[r2SCAN] Hf3ZrBN3 (R3m): average volume per atom = 12.3 Å³ per atom
[HSE06+D3] SnS2 (Ibam): average volume per atom = 27.4 Å³ per atom
[HSE06+D3] rhombohedral ordered Bi2Se1.5S1.5 (R3m, No. 160): average volume per atom = 26.1 Å³ per atom
[r2SCAN] cubic Pr-Th-Pd compound PrThPd6 (Fm-3m, No. 225): average volume per atom = 18.3 Å³ per atom
[HSEsol] rhombohedral In6WO12 (indium tungsten oxide) (R-3, No. 148): average volume per atom = 12.0 Å³ per atom; vs expt.: volume 12.19 Å³/atom (diffraction)
[r2SCAN] rhombohedral Au-Hg-In-Sn compound Au2HgIn2Sn (R3m, No. 160): average volume per atom = 24.1 Å³ per atom
[r²SCAN+U] Zn3MnFe8O16 (P-4m2): average volume per atom = 10.8 Å³ per atom
[r2SCAN] tetragonal KNaO5SmTa (P4/nmm, No. 129): average volume per atom = 14.8 Å³ per atom